AgAsSe in P-3m1
functional: PBEsol
remark: without LO-TO splitting
highest zone-center phonon: 248 cm⁻¹

HfNb2TaC4 in Pmm2
functional: HSE06
formation energy: -0.80 eV per atom

B1 zirconium nitride, (111) in-plane biaxial strain of -2.4%
functional: MACE-MPA-0 (machine-learned potential)
remark: without LO-TO splitting
highest zone-center phonon: 440 cm⁻¹

Zr3Ti2NbN6 in P3m1
functional: MACE-MPA-0 (machine-learned potential)
shear modulus (Hill average): 120.7 GPa
Young's modulus (Hill average): 314.1 GPa
elastic constant C11: 414.2 GPa
elastic constant C12: 169.9 GPa
elastic constant C13: 203.8 GPa
elastic constant C33: 385.8 GPa

orthorhombic cesium lead bromide, ε_[100] = +2.4%, uniaxial
functional: r²SCAN
volume: 38.8 Å³ per atom
experimental value: unstrained CsPbBr3 (Pnma): volume = 39.83 Å³/atom (diffraction)

TaP in Cmcm
functional: r²SCAN
density: 11.43 g/cm³
mean distance to the nearest neighbour: 2.506 Å
lattice constant a: 3.187 Å
lattice constant b: 8.912 Å
lattice constant c: 4.334 Å
mean distance from the Ta site to its 7 nearest neighbours: 2.616 Å
experimental value: TaP (I41md): density = 11.1 g/cm³

BaCa3MgTe5 in Cm
functional: r²SCAN
lowest optical phonon at the zone centre (negative if imaginary): 45.79 cm⁻¹

Ag2ZnSiTe4 in I-42m
functional: BLYP
remark: doubtful: the gap is so narrow that the bands may be crossed or inverted
theoretical smallest direct gap: 0.129 eV